Computed values

Compound & Space group & System & Functional & Volume [Å³ per atom] & observed \\
\hline
SnCdAs$_2$ & R-3m & - & PBE+D2 & 21.9 & - \\
cubic LaAlO3 & Pm-3m & +0.8% uniaxial strain along [111] & DFT-PBE & 11.2 & unstrained LaAlO3 (Pm-3m): volume 11.08 Å³/atom (diffraction) \\
InAuK$_2$Cl$_6$ & Fm-3m & - & PET-OMat-S (machine-learned potential) & 28.9 & - \\
AuCu3-type In$_3$Sc & Pm-3m & - & DFT-PBE & 23.4 & volume 22.18 Å³/atom (diffraction) \\
tetragonal BaTiO3 & P4mm & - & PET-OMat-S (machine-learned potential) & 13.5 & volume 12.85 Å³/atom (diffraction) \\
VHo$_2$PO$_8$ & I-4m2 & - & PBE+U & 12.9 & - \\
tetragonal RuSrO$_3$ & I4/mcm & - & DFT-PBEsol & 11.9 & RuSrO3 (Pnma): volume 12.08 Å³/atom (diffraction) \\
CuHgAs & P4/nmm & external pressure of 3 GPa & vdW-DF-C09 & 17.3 & - \\
YInCs$_2$BrCl$_5$ & I4mm & - & DFT-PBE & 38.7 & - \\
ordered PbS$_{0.5}$Se$_{0.5}$ & P4/mmm & - & SCAN & 27.8 & - \\
Ru2B3 & P63/mmc & +2% biaxial strain in the (10-10) plane & PET-MAD-S 1.6 (machine-learned potential) & 9.6 & unstrained Ru2B3 (P63/mmc): volume 9.36 Å³/atom (diffraction) \\
Zn$_3$Cd$_2$SnO$_6$ & P3m1 & - & DFT-PBE & 14.9 & - \\
HfSiC$_2$ & R3m & - & DFT-r2SCAN & 13.1 & - \\
Ni$_8$PtCoFe$_2$ & Amm2 & -2.4% [001] uniaxial strain & PET-OMat-S (machine-learned potential) & 11.3 & - \\
NbWSe2Te2 & P3m1 & -2% biaxial strain in the (0001) plane & DFT (LDA) & 21.7 & - \\
Pb$_3$S$_2$Se & P-3m1 & - & DFT-PBEsol & 26.6 & - \\
D022 Ni$_3$V & - & external pressure of 8 GPa & MACE-MPA-0 (machine-learned potential) & 11.0 & Ni3V (I4/mmm) at ambient pressure: volume 11.14 Å³/atom (diffraction) \\
PtFeB$_2$ & Imma & - & DFT-PBEsol & 9.2 & - \\
ordered Hf$_{0.5}$Zr$_{0.5}$Mo$_2$ & F-43m & external pressure of 10 GPa & MACE-MPA-0 (machine-learned potential) & 17.3 & - \\
ordered SnS$_{1.5}$Se$_{0.5}$ & P3m1 & biaxially strained by +0.75% in the (0001) plane & rev-vdW-DF2 & 24.0 & - \\
B1 ScAs & - & - & DFT (LDA) & 19.3 & volume 20.39 Å³/atom (diffraction) \\
CuPt & Pmmn & - & DFT-PBEsol & 13.4 & - \\
Bi$_2$PbTe$_4$ & I-4m2 & external pressure of 6 GPa & MACE-MPA-0 (machine-learned potential) & 32.6 & - \\
Fe2PtPd & Pmmm & - & EAM (force field) & 13.0 & - \\